First-principles data

Task: estimate the WC result for orthorhombic FePtCu (Imm2) (parallel spin configuration).
Answer: V/N 12.9 Å³/atom

Q: What does MACE-MPA-0 (machine-learned potential) give for BaScCoO6 (P312)?
A: The V/N is 14.7 Å³/atom.

Task: estimate the MACE-MPA-0 (machine-learned potential) result for PbTi2SnO6 (Fm-3m) (at 8 GPa).
Answer: V/N 11.9 Å³/atom

Task: estimate the r²SCAN+D3(BJ) result for triclinic CuAs₂O₆ (P-1) (-1.6% strain applied along the [010] axis).
Answer: V/N 13.3 Å³/atom

Task: estimate the r2SCAN meta-GGA result for tetragonal Ca₂Ni₄AgP₃ (P-4m2).
Answer: V/N 15.0 Å³/atom

Task: estimate the HSE06 hybrid DFT result for orthorhombic In₄GeO₄ (Cmc2₁).
Answer: V/N 22.3 Å³/atom

Task: estimate the DFT (PBEsol) result for tetragonal BaMgIn₃ (I-4m2) (+1.5% strain applied along the [100] axis).
Answer: V/N 28.5 Å³/atom

Task: estimate the SevenNet-l3i5+D3(BJ) (machine-learned potential) result for monoclinic C₂H₂Cl₄ (P2₁/c) (P = 1 GPa).
Answer: V/N 16.3 Å³/atom

Q: What does r2SCAN meta-GGA give for cubic Cu₇Ag (Fm-3m)?
A: The V/N is 12.2 Å³/atom.

Task: estimate the HSE06 hybrid DFT result for monoclinic nickel monogermanide (C2/m) ((001)-plane biaxial strain: +1.5%).
Answer: V/N 13.4 Å³/atom
In the lab, unstrained NiGe (Pnma) shows a volume of 13.40 Å³/atom (diffraction).

Q: What does SevenNet-0 (machine-learned potential) give for tetragonal FeIr₃Ga₂ (P4/mmm) ((110)-plane biaxial strain: -1%)?
A: The V/N is 14.0 Å³/atom.

Task: estimate the r2SCAN meta-GGA result for orthorhombic Ba₂Fe₃O₅ (Immm).
Answer: V/N 14.2 Å³/atom

Task: estimate the r2SCAN meta-GGA result for hexagonal V₆NiBi₂ (P-62m).
Answer: V/N 16.0 Å³/atom

Q: What does r²SCAN+D3(BJ) give for triclinic C₈H₁₀ClN₃O (P-1) (P = 1.5 GPa)?
A: The V/N is 9.1 Å³/atom.
When C8H10ClN3O (P-1) at ambient pressure is measured, the volume is 10.06 Å³/atom (150 K, diffraction).

Q: What does r²SCAN+D3(BJ) give for triclinic C₁₄H₁₀N₄O₄ (P-1) (P = 2 GPa)?
A: The V/N is 9.0 Å³/atom.
In the lab, C14H10N4O4 (P-1) at ambient pressure shows a volume of 10.53 Å³/atom (298 K, diffraction).

Q: What does r²SCAN+D3(BJ) give for C5H4N2Se2 (P21/m)?
A: The V/N is 11.8 Å³/atom.

Q: What does MACE-MPA-0 (machine-learned potential) give for orthorhombic NbTa₃B₄ (Pmm2)?
A: The V/N is 11.4 Å³/atom.

Task: estimate the PET-MAD-S 1.6+D3(BJ) (machine-learned potential) result for orthorhombic hafnium pentatelluride (Cmcm) (-3% strain applied along the [100] axis).
Answer: V/N 32.5 Å³/atom
In the lab, unstrained HfTe5 (Cmcm) shows a volume of 32.95 Å³/atom (diffraction).

Task: estimate the MACE-MPA-0 (machine-learned potential) result for tetragonal SrCoCuGe₂ (I-4m2).
Answer: V/N 18.5 Å³/atom

Task: estimate the SevenNet-l3i5 (machine-learned potential) result for orthorhombic Sc₅As₄Se (Immm).
Answer: V/N 20.8 Å³/atom

Q: What does r2SCAN meta-GGA give for monoclinic BaHfSb₂O₈ (C2/m) ((001)-plane biaxial strain: -1.5%)?
A: The V/N is 16.6 Å³/atom.

Q: What does r2SCAN meta-GGA give for Mn2FePtNi8 (Cm) (+1.6% biaxial strain in the (100) plane)?
A: The V/N is 11.8 Å³/atom.

Q: What does DFT (PBEsol) give for cubic YReCo₄ (F-43m)?
A: The V/N is 13.1 Å³/atom.

Task: estimate the MS0 result for TiRuRhAl (F-43m) (+2.4% biaxial strain in the (110) plane).
Answer: V/N 14.2 Å³/atom